First-principles data

## YGa3N4 (space group Pmm2)
BEEF-vdW results
calculated band gap: 1.4 eV

## SrZrO3 (space group R-3c)
vdW-DF3-opt1 results
volume: 14 Å³/atom
measured: SrZrO3 (Pnma): volume 13.79 Å³/atom (diffraction)